At the PBEsol level, VAgAl2 (P4/mmm) (remark: without LO-TO splitting) shows a top zone-centre optical mode of 335 1/cm.
At the rVV10 level, ordered Hf$_{0.5}$Ti$_{0.5}$Se$_{2}$ (P2/m) ((100) plane strained biaxially by -2%) (remark: without LO-TO splitting) shows a top zone-centre optical mode of 262 1/cm.
According to PBEsol, Mg$_{2}$LaPtGa (I4mm) (remark: without LO-TO splitting) has a top zone-centre optical mode of 301 1/cm.
At the PET-OMat-S (machine-learned potential) level, Mg$_{2}$Zn$_{5}$Te$_{7}$ (R3m) (remark: without LO-TO splitting) shows a top zone-centre optical mode of 283 1/cm.
At the LDA level, SrHOBr (P6$_{3}$mc) (remark: without LO-TO splitting) shows a top zone-centre optical mode of 3655 1/cm.
According to PBEsol, YSc$_{2}$Ga$_{3}$N$_{6}$ (P$\bar{3}$m1) (remark: without LO-TO splitting) has a top zone-centre optical mode of 655 1/cm.
At the MEAM (force field) level, VPt$_{3}$ (Pm$\bar{3}$m) (+2% strain along the [111] axis, no transverse cell relaxation) (remark: without LO-TO splitting) shows a top zone-centre optical mode of 244 1/cm.
At the r2SCAN level, CuIn$_{3}$Sb$_{2}$Te$_{2}$ (P$\bar{4}$m2) (-3% strain along the [100] axis, no transverse cell relaxation) (remark: without LO-TO splitting) shows a top zone-centre optical mode of 192 1/cm.
According to PBEsol, Mn$_{6}$GaSn$_{2}$Si$_{3}$ (Cmmm) (remark: without LO-TO splitting) has a top zone-centre optical mode of 344 1/cm.
According to MACE-MPA-0 (machine-learned potential), BaPdNiSi (R3m) (remark: without LO-TO splitting) has a top zone-centre optical mode of 299 1/cm.
At the r2SCAN level, In$_{3}$Ga$_{3}$P$_{5}$As (P3m1) (remark: without LO-TO splitting) shows a top zone-centre optical mode of 375 1/cm.
According to Stillinger-Weber (force field), Zn$_{4}$SSe$_{2}$Te (I$\bar{4}$2m) (remark: without LO-TO splitting) has a top zone-centre optical mode of 419 1/cm.
According to r2SCAN, Ca4BiTe2Cl (I4/mmm) (remark: without LO-TO splitting) has a top zone-centre optical mode of 186 1/cm.
According to HSE06, Mg$_{2}$Hg$_{5}$S$_{7}$ (R3m) (+1.5% [0001]/[1$\bar{1}$00] shear strain) (remark: without LO-TO splitting) has a top zone-centre optical mode of 381 1/cm.
According to PBEsol, Ru$_{3}$PtNi$_{2}$ (P3m1) (remark: without LO-TO splitting) has a top zone-centre optical mode of 282 1/cm.
According to r²SCAN+rVV10, 2H-VTe$_{2}$ (in the MoTe$_{2}$ lattice) (remark: without LO-TO splitting) has a top zone-centre optical mode of 311 1/cm.
According to PBEsol, TaSi$_{2}$C$_{3}$ (I$\bar{4}$m2) (remark: without LO-TO splitting) has a top zone-centre optical mode of 789 1/cm.
According to PET-MAD-S 1.6 (machine-learned potential), SrMgAg$_{5}$ (I$\bar{4}$m2) (remark: without LO-TO splitting) has a top zone-centre optical mode of 258 1/cm.
According to r2SCAN, Ga$_{3}$Al$_{4}$Sb$_{7}$ (R3m) (remark: without LO-TO splitting) has a top zone-centre optical mode of 330 1/cm.
At the rVV10 level, TiIr$_{2}$Al (Fm$\bar{3}$m) (remark: without LO-TO splitting) shows a top zone-centre optical mode of 293 1/cm.
At the r2SCAN level, Heusler MnCo$_{2}$Ge ((001) plane strained biaxially by -4.5%) (remark: without LO-TO splitting) shows a top zone-centre optical mode of 302 1/cm.
At the MACE-MPA-0 (machine-learned potential) level, NiAs-type BaO (P6$_{3}$/mmc) (-3% biaxial (11$\bar{2}$0) strain at constant perpendicular cell length) (remark: without LO-TO splitting) shows a top zone-centre optical mode of 389 1/cm. In experiments on unstrained BaO (Fm-3m), the highest zone-centre phonon is 146 cm⁻¹ (infrared TO mode).
According to N12, Mg2Si (Fm-3m) (-1% biaxial strain in the (111) plane) (remark: without LO-TO splitting) has a top zone-centre optical mode of 322 1/cm. As measured, unstrained Mg2Si (Fm-3m) has a highest zone-centre phonon of 267 cm⁻¹ (at 300 K).
At the PBEsol level, RbBiSTe (R3m) (remark: without LO-TO splitting) shows a top zone-centre optical mode of 205 1/cm.
At the rVV10 level, TiWSe2Te2 (P-6m2) (on the lattice of NbWSe2Te2) (remark: without LO-TO splitting) shows a top zone-centre optical mode of 270 1/cm.
According to PBEsol, Cu$_{2}$CdHfS$_{2}$Se$_{2}$ (Fmm2) (remark: without LO-TO splitting) has a top zone-centre optical mode of 355 1/cm.
According to PBEsol, LiScAlBiO$_{6}$ (R3) (ε_[1$\bar{1}$00] = +3%, uniaxial) (remark: without LO-TO splitting) has a top zone-centre optical mode of 661 1/cm.
According to MACE-MPA-0 (machine-learned potential), ZrNb$_{3}$C$_{3}$ (R3m) (remark: without LO-TO splitting) has a top zone-centre optical mode of 590 1/cm.
According to PBEsol, MgY$_{4}$Se$_{7}$ (Cm) (remark: without LO-TO splitting) has a top zone-centre optical mode of 246 1/cm.
According to r²SCAN+D3(BJ)-ATM, ZnTe (+4.5% [001]/[110] shear strain) (remark: without LO-TO splitting) has a top zone-centre optical mode of 184 1/cm. In the lab, unstrained ZnTe (zinc blende, F-43m) shows a highest zone-centre phonon of 177 cm⁻¹ (single crystal, 300 K, off-resonance Raman).
According to HSE06, CdSc2ZrO (P4/mmm) (on the lattice of MgSc2ZrO) (remark: without LO-TO splitting) has a top zone-centre optical mode of 456 1/cm.
At the LDA+SOC level, BaCaAg$_{2}$As$_{2}$ (P$\bar{3}$m1) (remark: without LO-TO splitting) shows a top zone-centre optical mode of 205 1/cm.